r²SCAN predicts that a (0001)-oriented hexagonal Sn2Zn3Rh2 surface (P6_3/mmc, hexagonal) has a surface energy γ of 1.04 J/m^2.
RPBE predicts that a (010)-oriented orthorhombic GaTiGe surface (Cmcm, orthorhombic) (remark: on (010), next to Ti) has a RPBE dissociative adsorption energy of H2O (adjacent fragments) of -0.08 eV.
r²SCAN predicts that C15 Ni2La (Fd-3m, cubic) has a r²SCAN ΔE_ads(S) of -3.44 eV.
r²SCAN+rVV10 gives Dy12Ge5S28 (P1) a density ρ of 5.62 g/cm3 and a ΔE vs. competing phases of -3 meV atom⁻¹. In the lab, Dy6Ge2.5S14 (alloy, hexagonal, P63) shows a density of 5.52 g/cm³ (experimental density).
DD-RSH-CAM with spin-orbit coupling predicts that orthorhombic MoMg3N4 (Pmn2_1, orthorhombic) has a theoretical minimum direct energy gap less the fundamental gap with the dielectric-dependent range-separated hybrid DD-RSH-CAM of 0.06 eV.
r²SCAN gives Ba8PtTi7O24 (P3m1) (no spin) a formation energy per atom of -3.20 eV atom⁻¹.
RPBE predicts that a (10-11)-oriented AlB2-type hafnium diboride surface (P6/mmm, hexagonal) has a RPBE adsorption energy of N of -1.38 eV.
r²SCAN gives fcc zirconium a volume per atom of 23.3 Å^3/atom. Experiment gives Zr (Im-3m) a volume of 23.72 Å³/atom (diffraction).
r²SCAN gives a (102)-oriented tetragonal PbPd5Sb surface (P4/mmm, tetragonal) a surface energy γ of 1.09 J/m^2.
HSE predicts that TlHPO3 (P21/c) (remark: without LO-TO splitting) has an ω_max(Γ) of 2936 1/cm.
r²SCAN predicts that tetragonal Al4Ni15Mn (P4/mmm, tetragonal) has a formation energy per atom of -0.38 eV atom⁻¹.
HSE gives monoclinic GaBa2GeP (P2_1/m, monoclinic) a theoretical E_gap of 0.38 eV.
HSE predicts that BiInO4 (P2/c) (carriers: electrons) (remark: or more) has a minimum same-k energy spacing from the lowest conduction band to the next near the conduction band minimum in HSE06 of 3 eV.
DD-RSH-CAM with spin-orbit coupling predicts that trigonal MoSc2O6 (P321, trigonal) has a theoretical E_gap of 4.45 eV.
r²SCAN predicts that body-centered cubic gold has a formation energy per atom of 0.02 eV atom⁻¹.
r²SCAN gives monoclinic ZrSc2 (C2/m, monoclinic) a formation energy per atom of 0.00 eV atom⁻¹.